Simulation summary

Within LDA, the zirconium titanium oxide ZrTiO₄ (space group Cmmm, no. 65) ((001)-plane biaxial strain: +1%, cell clamped out of plane) is found to have a directional harmonic mean hole mass ⟨1/mh*⟩⁻¹ of 2.010 m_e.
Within LDA, the magnesium chromium oxide MgCr₂O₄ (space group I4₁/amd, no. 141) is found to have a directional harmonic mean hole mass ⟨1/mh*⟩⁻¹ of 2.261 m_e and a highest spin magnetic moment among all atomic sites of 2.925 μ_B. In the lab, it shows an ordered moment of 1.63 μB (for Cr, neutron powder diffraction).
α-Si₃N₄ (uniaxially strained by -1.5% along [0001], zero transverse strain) was studied in PBEsol (remark: doubtful), where its directional harmonic mean hole mass ⟨1/mh*⟩⁻¹ equals 1.314 m_e.
Within PBEsol, Ge₃Si₃N₈ (space group P6̄, no. 174) (remark: doubtful) is found to have a directional harmonic mean hole mass ⟨1/mh*⟩⁻¹ of 4.683 m_e.
BaSrTiZrO₆ (space group F4̄3m, no. 216) was studied in PBEsol (remark: doubtful), where its directional harmonic mean hole mass ⟨1/mh*⟩⁻¹ equals 1.189 m_e.
Within PBE+U, the potassium scandium hafnium oxide KScHf₂O₆ (space group Amm2, no. 38) is found to have a directional harmonic mean hole mass ⟨1/mh*⟩⁻¹ of 1.786 m_e.
Within PBE+D3, SnSi₄C₅ (space group R3m, no. 160) is found to have a directional harmonic mean hole mass ⟨1/mh*⟩⁻¹ of 0.616 m_e.
the cesium lutetium bromide Cs₃LuBr₆ (space group Fm3̄m, no. 225) was studied in PBEsol (remark: doubtful), where its directional harmonic mean hole mass ⟨1/mh*⟩⁻¹ equals 2.457 m_e.
Within r2SCAN, Al₄P₃As (space group R3m, no. 160) (shear strain of +1.5% between the [0001] and [112̄0] directions) is found to have a directional harmonic mean hole mass ⟨1/mh*⟩⁻¹ of 0.360 m_e.
Within r2SCAN, the cadmium tin oxide CdSn₂O₃ (space group C2/m, no. 12) (uniaxially strained by +2.4% along [010], zero transverse strain) is found to have a directional harmonic mean hole mass ⟨1/mh*⟩⁻¹ of 1.426 m_e, a strain energy Es of 5.182 meV/atom and a uniaxial tensile stress (negative in compression) of 3.828 GPa.
GaAlN2 (space group P3m1) was studied in GLLB-SC, where its directional harmonic mean hole mass ⟨1/mh*⟩⁻¹ equals 0.708 m_e.
the scandium gallium aluminum nitride ScGa₂AlN₄ (space group Pm, no. 6) was studied in LDA, where its directional harmonic mean hole mass ⟨1/mh*⟩⁻¹ equals 1.354 m_e.